Simulation summary

## ZnBeSeTe in P3m1
HSE06 results
calculated smallest direct gap: 2.091 eV
hole mass (harmonic mean over directions): 0.341 m_e

## CsRbNa2Cd2O4 in C2, +2.4% biaxial strain in the (001) plane, other dimensions held
HSE06 results
calculated smallest direct gap: 2.529 eV

## NaAg3HfTe4 (sodium silver hafnium telluride) in P-43m
PBEsol0 results
calculated smallest direct gap: 3.571 eV

## Ca3V2O8 (calcium vanadium oxide) in C2/m
HSE06 results
calculated smallest direct gap: 5.223 eV
experimental value: Ca3V2O8 (R3c): band gap 3.55 eV (powder, UV-vis diffuse reflectance)

## C12H4F4Cl2O2 in P-1, at p = 1 GPa
M06-SX results
calculated smallest direct gap: 2.788 eV

## C18H14O2Se2 in P-1, biaxially strained by +1.5% in the (010) plane
r2SCAN+rVV10+SOC results
calculated smallest direct gap: 1.134 eV

## Ca2Hf2S3O3 in Fmm2
r2SCAN results
calculated smallest direct gap: 2.063 eV

## C2H3AuClN in P21/m, at p = 0.5 GPa
GW (G₀W₀@r2SCAN) results
calculated smallest direct gap: 5.782 eV

## K4NiPtSe4 (potassium nickel platinum selenide) in Cm
HSE06 results
calculated smallest direct gap: 2.563 eV

## MgPb3Se2Te2 in R3m
HSE06 results
calculated smallest direct gap: 1.104 eV

## Sr3Mg2P4 in C2/m, +2% biaxial strain in the (100) plane, other dimensions held
HSE06 results
calculated smallest direct gap: 0.588 eV

## Ga8B4AsPSb10 in Cm
HSE06 results
calculated smallest direct gap: 0.170 eV

## InAl3As2P2 in P3m1, -1.5% uniaxial strain along [11-20], other dimensions held
DD-PBE0 results
calculated smallest direct gap: 2.275 eV

## Mg2FeH6 (magnesium iron hydride) in Fm-3m
HSE06 results
calculated smallest direct gap: 4.268 eV
median energy of the optical transitions: 8.630 eV

## ordered ScSbSe1.5Te1.5 in Pm, at p = 4 GPa
HSEsol results
calculated smallest direct gap: 0.641 eV

## Ba2SrSn2O7 (barium strontium tin oxide) in I4/mmm, at p = 15 GPa
BLYP+D3 results
calculated smallest direct gap: 3.287 eV